First-principles data

When AlNSc3 (Cmmm) is calculated with r2SCAN meta-GGA, the electron-phonon resistivity at 300 K is 59.6 uOhm cm. Experiment gives AlNSc3 (Pm-3m) a resistivity of 41.2 μΩ cm (single crystal, film, 295 K).